DFT results

r²SCAN run on BaZn2 (space group No. 15) finished: modulus of rigidity = 9.1 GPa, E = 25.0 GPa, negative ratio of transverse to axial strain = 0.37, ρ = 5.76 g/cm^3, bulk modulus (K) = 31.0 GPa, universal elastic anisotropy (AU) = 1.3
r²SCAN run on Sc4CSb2 (space group No. 139) finished: CIE L* = 65, a* = 1, color parameter b* = -5, C*ab = 5
r2SCAN+U+rVV10 run on Cs2RbMn2Br7 (space group No. 139) finished: density of states effective mass for electrons = 0.45 m_e, conduction band effective density of states Nc at room temperature = 7.6e+18 per cm³, CB1–CB2 separation within the CBM spin channel = 0.14 eV, hole effective mass mh* = 4.6 m_e, density-of-states mass md* for holes = 6.6 m_e, VB effective density of states at room temperature = 4.3e+20 per cm³
r²SCAN run on MnAu (space group P4/mmm) finished: mean interband ε″ (800–2500 nm) = 31
r2SCAN+rVV10 run on Y2CClF (space group No. 156) finished: in-plane (ab) hole effective mass = 2.6 m_e
r2SCAN+rVV10 run on Sr2La4Sb3N2 (space group No. 139) finished: DOS(EF) = 0.26 per eV per atom
r²SCAN run on PdBi (space group No. 194) (remark: metallic, and in good metals electrons carry most of the heat) finished: electronic heat conductivity λe at room temperature by the Wiedemann–Franz–Lorenz law = 66 W m⁻¹ K⁻¹, B/G = 3.85, vl = 3.41 km s⁻¹, transverse sound velocity = 1.50 km s⁻¹, average speed of sound = 1.69 km s⁻¹, ΘD = 178 K, lower limit of lattice thermal conductivity = 0.45 W m⁻¹ K⁻¹; vs measured: PdBi (monoclinic alpha-PdBi, P21): Debye temperature = 163 K (single crystal, calorimetric, heat capacity fit)
r²SCAN run on Y3Pd4In2 (space group No. 12) finished: ωp = 3.64 eV, root mean square (RMS) electron velocity on the Fermi surface = 4.35 ×10⁵ m/s, resistivity–mean free path product (ρλ) = 17.8 ×10⁻¹⁶ Ω m², ħω_p,min = 2.71 eV, largest principal value of ωp = 4.56 eV, ρλ product along the best axis = 12.8 ×10⁻¹⁶ Ω m²
r²SCAN run on Sr2Pt2Zn3 (space group C2/m) (remark: metallic, and in good metals electrons carry most of the heat) finished: B/G = 2.29, vl = 3.59 km s⁻¹, transverse sound velocity = 1.88 km s⁻¹, average speed of sound = 2.11 km s⁻¹, ΘD = 225 K, lower limit of lattice thermal conductivity = 0.53 W m⁻¹ K⁻¹
r²SCAN run on La3Mg2Ag3 (space group No. 193) finished: average QTAIM charge of La = 1.04 e, average QTAIM charge of Mg = 1.23 e, average QTAIM charge of Ag = -1.84 e
r²SCAN run on rhombohedral NaAsF6 (space group No. 148) finished: absolute value of eQV_zz/h at the arsenic nucleus = 2.03 MHz, highest NQR transition frequency for As = 1.01 MHz, principal EFG component Vzz at the F site = 19.9 ×10²¹ V/m², F quadrupolar asymmetry parameter ηQ = 0.04
r²SCAN run on Mn2Pd3Ga (space group No. 65) finished: ωp = 3.72 eV, root mean square (RMS) electron velocity on the Fermi surface = 4.64 ×10⁵ m/s, resistivity–mean free path product (ρλ) = 17.6 ×10⁻¹⁶ Ω m², ħω_p,min = 2.43 eV, largest principal value of ωp = 4.93 eV, ρλ product along the best axis = 11.1 ×10⁻¹⁶ Ω m²
r2SCAN shifted to the HSE06 gap run on Sr4BiO7 (space group No. 4) finished: n (λ = 589 nm, E at 39° to a) = 1.97, b-axis refractive index at 589 nm = 2.09, principal refractive index at 589 nm (axis inclined 29° to c) = 2.16
r²SCAN run on TaVGeC (space group No. 186) finished: formation energy = -0.52 eV per atom
r2SCAN+rVV10 run on BaPb2Se3 (space group No. 71) finished: avg. Bader vol. (Ba) = 27.1 Å^3, avg. Bader vol. (Pb) = 26.8 Å^3, avg. Bader vol. (Se) = 35.7 Å^3
r²SCAN run on SrBiOsO6 (space group No. 163) finished: Js = 0.085 T, spin polarization at the Fermi level = 100 %